DFT results

| formula | space group | system | functional | calculated direct band gap [eV] | expt. |
|---|---|---|---|---|---|
| 1T-SnSSe | - | 2D form, thickness of 5 layers | PBE+D3(BJ) | 0.625 | - |
| monoclinic Ga$_2$S$_3$ | Cc | - | DFT-LDA | 1.656 | band gap = 3.05 eV (monoclinic, single crystal, 300 K, thermoreflectance) |